{"formula": "Sr3ZrTi2O9", "sg": "P-3m1", "xc": "DFT (r2SCAN)", "computed Eg (direct) [eV]": 2.991}
{"formula": "Ga2SSe", "case": "two-dimensional crystal", "xc": "revTPSS", "computed Eg (direct) [eV]": 2.301}
{"formula": "lanthanum lutetium oxide (LaLuO3)", "sg": "#156", "case": "+1.5% equibiaxial strain in (0001)", "xc": "HSE06@PBE", "computed Eg (direct) [eV]": 6.356, "measured": "unstrained LaLuO3 (perovskite, Pnma): optical gap = 5.6 eV"}
{"formula": "AgCl2Na", "sg": "#166", "case": "fixed AgCuCl2 cell", "xc": "DFT (PBEsol)", "computed Eg (direct) [eV]": 2.959}
{"formula": "HgSe2Zn", "sg": "#164", "xc": "PBEsol+D3(BJ)", "computed Eg (direct) [eV]": 0.419}
{"formula": "tungsten disulfide (WS2)", "case": "two-dimensional crystal, in-plane εxx = εyy = -0.8%", "xc": "HSE06@PBE", "computed Eg (direct) [eV]": 2.447}
{"formula": "Cs3Bi2Br9", "sg": "P-3m1", "case": "+3% uniaxial strain along [1-100]", "xc": "HSE06@PBE", "computed Eg (direct) [eV]": 3.112, "measured": "Cs3Bi2Br9 (P-3m1): optical gap = 2.84 eV (at the exciton peak, at room temperature, by spectroscopic ellipsometry, on a single crystal)"}
{"formula": "InGaPAs", "sg": "R3m", "case": "+0.75% uniaxial strain along [11-20]", "xc": "HSE06@PBE", "computed Eg (direct) [eV]": 0.691}
{"formula": "MgGeSi2N4", "sg": "I-4", "case": "at 4 GPa", "xc": "DFT (r2SCAN)", "remark": "doubtful: the gap is so narrow that the bands may be crossed or inverted", "computed Eg (direct) [eV]": 1.296}
{"formula": "Pb2SSe", "sg": "#166", "case": "+1.5% equibiaxial strain in (0001), other strain components zero", "xc": "HSE06@PBE", "computed Eg (direct) [eV]": 0.706, "measured": "unstrained PbS0.5Se0.5 (alloy, Fm-3m): band gap = 0.33 eV (300 K)"}
{"formula": "Al3C3Sc", "sg": "#194", "xc": "DFT (PBE)", "remark": "doubtful: the gap is so narrow that the bands may be crossed or inverted", "computed Eg (direct) [eV]": 1.446}
{"formula": "tetragonal CsAuI3", "sg": "I4/mmm", "xc": "HSE06@PBE", "computed Eg (direct) [eV]": 1.211, "measured": "band gap = 1.31 eV"}
{"formula": "MgZnSi2N4", "sg": "Pc", "xc": "hybrid DFT (HSE06)", "computed Eg (direct) [eV]": 5.519}
{"formula": "BaCdFSb", "sg": "#129", "xc": "DFT (PBEsol)", "computed Eg (direct) [eV]": 0.331}
{"formula": "MoSe2Te2W", "sg": "#187", "case": "uniaxial ε_[1-100] = +2.25%, ε⊥ = 0", "xc": "HSE06@PBE", "computed Eg (direct) [eV]": 1.040}
{"formula": "ScGe2SbSe5", "sg": "P3m1", "case": "-2.25% biaxial strain in the (0001) plane", "xc": "SCAN", "computed Eg (direct) [eV]": 0.775}